Calculated properties

According to HSE06+D3, matlockite-type PbBrF has a volume per atom of 21.6 Å³ per atom. In the lab, it shows a volume of 22.10 Å³/atom (diffraction).

At the DFT-PBEsol level, SrSmO4B (#38) shows a volume per atom of 13.8 Å³ per atom.

At the DFT-HSE06 level, CdCu2GeO4 (#21) shows a volume per atom of 16.1 Å³ per atom.

According to DFT-r2SCAN, Zn2Pt3LiH (#123) has a volume per atom of 12.3 Å³ per atom.

At the DFT-r2SCAN level, beta-TiLi2O3 (#15) shows a volume per atom of 8.8 Å³ per atom. Measurements on TiLi2O3 (C2/c) find a volume of 8.86 Å³/atom (diffraction).

At the DFT-r2SCAN level, Cr2NiSe2S2 (#12) shows a volume per atom of 17.5 Å³ per atom.

According to DFT-r2SCAN, ZrIn3 (I4/mmm) has a volume per atom of 22.3 Å³ per atom.

At the r²SCAN+rVV10 level, CaCu4Al8 (I4/mmm) shows a volume per atom of 15.0 Å³ per atom.